Calculated properties

NbW3CN3 in Pmm2, orthorhombic by PET-OMat-S (machine-learned potential) (remark: without LO-TO splitting) => highest-frequency Γ mode without LO–TO splitting 671 cm-1
LiYPdSn in F-43m, cubic by HSE => theoretical Eg (direct) 1.069 eV
GeSi2 in Imma, orthorhombic, -2% biaxial strain in the (001) plane by GFN1-xTB (tight binding) => theoretical band gap Eg 0.17 eV
V2NiPd5 in I4/mmm, tetragonal by GGA-PBEsol (remark: without LO-TO splitting) => highest-frequency Γ mode without LO–TO splitting 265 cm-1
Y2Fe4Si3Ge in Amm2, orthorhombic, +2.4% biaxial strain in the (001) plane by r²SCAN (remark: without LO-TO splitting) => highest-frequency Γ mode without LO–TO splitting 411 cm-1
MgYRh4 in F-43m, cubic by PBEsol+DMFT => largest long-lived d-shell local moment in the paramagnetic state 0.082 Bohr magnetons, maximum short-time (τ = 0) d-shell moment 1.223 Bohr magnetons, mass enhancement m*/m 1.184
TiTa4 in R-3m, rhombohedral, -2.4% biaxial strain in the (0001) plane by EAM (force field) => minimum optical phonon frequency ω_min at the Γ point (imaginary modes negative) 104.8 cm-1
Cu3Sn2Pb in R32, rhombohedral by GGA-PBEsol => electronic density of states near the Fermi level (within about 0.4 eV) 0.354 states/eV per atom
C2BiSbO6 in R3m, rhombohedral by HSE06+D3 => ω_max(Γ) of the simulation cell 1551 cm-1
YGaCO in R-3m, rhombohedral, on the lattice of YAlCO by r²SCAN (remark: without LO-TO splitting) => highest-frequency Γ mode without LO–TO splitting 690 cm-1
LiFeO2 in P2/c, monoclinic by HLE16 => largest single-site spin moment (m_max) 3.906 Bohr magnetons [observed: LiFeO2 (tetragonal, I41/amd): ordered moment = 4.5 μB (for Fe, 77 K)]
In2O3 in Pbcn, orthorhombic by r2SCAN+D3(BJ)-ATM => atomic volume 12.3 Å³/atom [observed: In2O3 (R-3c): volume = 12.61 Å³/atom (diffraction)]
CsRbV2N4 in F-43m, cubic by LDA => atomic volume 17.3 Å³/atom
Sc3Pd2Au in P4/mmm, tetragonal by r²SCAN => product of resistivity and electron mean free path along the c direction 9.528 10⁻¹⁶ Ω m²
Hf2Cu3Ga in R-3m, rhombohedral by GGA-PBEsol (remark: without LO-TO splitting) => highest-frequency Γ mode without LO–TO splitting 295 cm-1
SC16 GaAs in Pa-3, +2.25% biaxial strain in the (111) plane by BEEF-vdW (remark: doubtful: differences from other cells or methods may come from unequal k-meshes, smearings or other settings) => minimum optical phonon frequency ω_min at the Γ point (imaginary modes negative) 62.69 cm-1
Sc3In3GaN7 in R3m, rhombohedral by MACE-MPA-0 (machine-learned potential) => heat of formation -0.70 eV atom⁻¹
HfTiS4 in P2/m by HSE06+D3 => theoretical band gap Eg 1.08 eV
MgHgS2 in P3m1, trigonal by HSE => unit-cell edge length a 4.114 Å, unit-cell edge length c 13.28 Å, calculated density 4.931 g cm⁻³, mean nearest-neighbor separation 2.493 Å
CdZn2SSe2 in Cm, monoclinic, +1% uniaxial strain along [100] by GGA-PBEsol (remark: without LO-TO splitting) => highest-frequency Γ mode without LO–TO splitting 297 cm-1
Sc4GaN5 in Immm, orthorhombic by optB88-vdW => theoretical band gap Eg 0.46 eV
Sc4Al3N7 in R3m, rhombohedral by GGA-PBEsol (remark: doubtful: the gap is so narrow that the bands may be inverted) => me* 0.34 m_e
Gd3As2Bi in P-3m1, trigonal by GGA-PBEsol => bulk modulus 70 GPa
NbCd2Ag in P4/mmm by LDA => heat of formation 0.03 eV atom⁻¹
K3TaSeTe3 in R3m, rhombohedral by GGA-PBEsol => hole effective mass (harmonic mean over directions) 0.644 m_e, C11 19.10 GPa, C12 11.03 GPa, C13 9.66 GPa, C33 26.75 GPa
HfZr2S6 in P-31m, trigonal by HSE06+D3(BJ) (remark: without LO-TO splitting) => highest-frequency Γ mode without LO–TO splitting 342 cm-1
Mg4ZnS2TeSe2 in Cm, monoclinic by GGA-PBEsol => atomic volume 25.0 Å³/atom
Ag2Ga2TeS3 in C2, monoclinic by GGA-PBEsol => me* 0.10 m_e
AlB3P2Sb2 in Cmm2 by r²SCAN => heat of formation 0.15 eV atom⁻¹
CsRbMg2Sb2 in P4mm, tetragonal by PBEsol+D3(BJ) => theoretical band gap Eg 0.95 eV
Ti2Pd2Zn2InAl in P-4m2, tetragonal by GGA-PBEsol => bulk modulus 139 GPa
HfZrCO in P4/mmm by LDA => heat of formation -1.94 eV atom⁻¹